CaRhSiN in P4/nmm | MS-PBEl | near-Fermi-level density of states (DOS, window half-width ≈ 0.2 eV): 0.143 states/eV per atom
Ti4IrCu in P4/mmm | GGA-PBEsol | near-Fermi-level density of states (DOS, window half-width ≈ 0.2 eV): 0.546 states/eV per atom | VRH shear modulus G: 76.18 GPa | VRH-averaged elastic modulus E: 197.3 GPa | C11: 272.7 GPa | C12: 101.6 GPa | C13: 128.4 GPa
Heusler ScCo2Sn | GGA-PBEsol | near-Fermi-level density of states (DOS, window half-width ≈ 0.2 eV): 0.390 states/eV per atom | mean Fermi velocity ⟨vF⟩: 4.037 10⁵ m/s | degree of spin polarisation around EF: 75.08 % | maximum atom-resolved spin moment: 0.621 Bohr magnetons [observed: ordered moment 0.55 μB (for Co, magnetization at 5 K)]
CaNiAlSi2 in I-4m2, keeping the CaPdAlSi2 lattice | r²SCAN | near-Fermi-level density of states (DOS, window half-width ≈ 0.2 eV): 0.251 states/eV per atom
Cu3Si in Pm-3m | r²SCAN | near-Fermi-level density of states (DOS, window half-width ≈ 0.2 eV): 0.271 states/eV per atom | mean Fermi velocity ⟨vF⟩: 10.17 10⁵ m/s | orientationally averaged unscreened plasma frequency: 8.230 eV | bulk resistivity × MFP, directional mean: 7.854 10⁻¹⁶ Ω m²
SrGa2Si2 in P-3m1 | r2SCAN+rVV10 | near-Fermi-level density of states (DOS, window half-width ≈ 0.2 eV): 0.149 states/eV per atom
CaIr2B2 in Fddd | r2SCAN+SOC | near-Fermi-level density of states (DOS, window half-width ≈ 0.2 eV): 0.156 states/eV per atom
CdCuTeF in P4/nmm | PBEsol+D3(BJ) | near-Fermi-level density of states (DOS, window half-width ≈ 0.2 eV): 0.247 states/eV per atom
BaCo2C2 in I4/mmm | LAK | near-Fermi-level density of states (DOS, window half-width ≈ 0.2 eV): 0.279 states/eV per atom
MgTiPt2 in P4/mmm | r2SCAN+D3(BJ)-ATM | near-Fermi-level density of states (DOS, window half-width ≈ 0.2 eV): 0.366 states/eV per atom | degree of spin polarisation around EF: 28.16 % | maximum atom-resolved spin moment: 0.554 Bohr magnetons
YScAl6 in P-6m2 | DFT-LDA | near-Fermi-level density of states (DOS, window half-width ≈ 0.2 eV): 0.384 states/eV per atom
V2ZrS5Te in P3m1 | HSE06+D3(BJ) | near-Fermi-level density of states (DOS, window half-width ≈ 0.2 eV): 0.092 states/eV per atom | degree of spin polarisation around EF: 51.84 % | maximum atom-resolved spin moment: 1.259 Bohr magnetons
ZrMoSe3Te in P3m1, biaxially strained by +0.5% in the (0001) plane | TPSS | near-Fermi-level density of states (DOS, window half-width ≈ 0.2 eV): 0.393 states/eV per atom
Pt5Au in P4/mmm | HSE | near-Fermi-level density of states (DOS, window half-width ≈ 0.2 eV): 0.972 states/eV per atom
Sc2ZnAl in Fm-3m | WC | near-Fermi-level density of states (DOS, window half-width ≈ 0.2 eV): 0.643 states/eV per atom | mean Fermi velocity ⟨vF⟩: 3.338 10⁵ m/s
MgTiGa2 in P4/mmm | MS2 | near-Fermi-level density of states (DOS, window half-width ≈ 0.2 eV): 0.361 states/eV per atom | mean Fermi velocity ⟨vF⟩: 5.539 10⁵ m/s
BaNiLiGa in R3m | GGA-PBEsol | near-Fermi-level density of states (DOS, window half-width ≈ 0.2 eV): 0.794 states/eV per atom | mean Fermi velocity ⟨vF⟩: 2.891 10⁵ m/s | VRH shear modulus G: 13.84 GPa | VRH-averaged elastic modulus E: 37.35 GPa | C11: 80.54 GPa | C12: 45.11 GPa
Ba3GaO in Pm-3m | revTPSS | near-Fermi-level density of states (DOS, window half-width ≈ 0.2 eV): 0.984 states/eV per atom
MoRh6Sn in P4/mmm | DFT-LDA | near-Fermi-level density of states (DOS, window half-width ≈ 0.2 eV): 0.648 states/eV per atom
MoCuNi2 in I-4m2 | r²SCAN | near-Fermi-level density of states (DOS, window half-width ≈ 0.2 eV): 0.947 states/eV per atom | mean Fermi velocity ⟨vF⟩: 2.292 10⁵ m/s | orientationally averaged unscreened plasma frequency: 3.729 eV | Drude plasma frequency for light polarized in the basal plane: 4.393 eV | free-carrier plasma energy in the c direction: 1.766 eV | bulk resistivity × MFP, directional mean: 10.05 10⁻¹⁶ Ω m²
Ti2TaIr in P42/mmc | HSE | near-Fermi-level density of states (DOS, window half-width ≈ 0.2 eV): 0.749 states/eV per atom
HfMo in Fd-3m | HSE | near-Fermi-level density of states (DOS, window half-width ≈ 0.2 eV): 0.870 states/eV per atom | mean Fermi velocity ⟨vF⟩: 6.215 10⁵ m/s
Ba2Zn2Al in Immm, keeping the Sr2Zn2Al lattice | MS2 | near-Fermi-level density of states (DOS, window half-width ≈ 0.2 eV): 0.687 states/eV per atom
Au2AgSn2 in P-3m1, keeping the Pd2AgSn2 lattice | r²SCAN (remark: doubtful) | near-Fermi-level density of states (DOS, window half-width ≈ 0.2 eV): 0.316 states/eV per atom
AgYAl in P6_3/mmc | HSEsol+SOC | near-Fermi-level density of states (DOS, window half-width ≈ 0.2 eV): 0.533 states/eV per atom
YSc5Al4 in P4/mmm | GGA-PBEsol (remark: doubtful: the average over energy may be far from the value at the Fermi level itself, and can even change the other way) | near-Fermi-level density of states (DOS, window half-width ≈ 0.2 eV): 0.714 states/eV per atom
MgY2Al in Fm-3m | GGA-PBEsol | near-Fermi-level density of states (DOS, window half-width ≈ 0.2 eV): 0.584 states/eV per atom | mean Fermi velocity ⟨vF⟩: 3.428 10⁵ m/s | orientationally averaged unscreened plasma frequency: 2.861 eV | bulk resistivity × MFP, directional mean: 22.28 10⁻¹⁶ Ω m²
ZrZn3 in Pm-3m | r2SCAN-L | near-Fermi-level density of states (DOS, window half-width ≈ 0.2 eV): 0.653 states/eV per atom | mean Fermi velocity ⟨vF⟩: 4.349 10⁵ m/s
LaPtAs in P6_3/mmc | LDA (VWN) (remark: doubtful) | near-Fermi-level density of states (DOS, window half-width ≈ 0.2 eV): 0.337 states/eV per atom
V2Al in I4/mmm | HSEsol+SOC | near-Fermi-level density of states (DOS, window half-width ≈ 0.2 eV): 0.481 states/eV per atom | mean Fermi velocity ⟨vF⟩: 4.642 10⁵ m/s
NiSn in P63/mmc | GGA-PBEsol | near-Fermi-level density of states (DOS, window half-width ≈ 0.2 eV): 0.516 states/eV per atom | mean Fermi velocity ⟨vF⟩: 7.072 10⁵ m/s
dicobalt silicide (Co2Si) in Fm-3m, keeping the Ir2Si lattice | GGA-PBEsol | near-Fermi-level density of states (DOS, window half-width ≈ 0.2 eV): 1.597 states/eV per atom | mean Fermi velocity ⟨vF⟩: 2.325 10⁵ m/s | degree of spin polarisation around EF: -76.03 % | maximum atom-resolved spin moment: 0.699 Bohr magnetons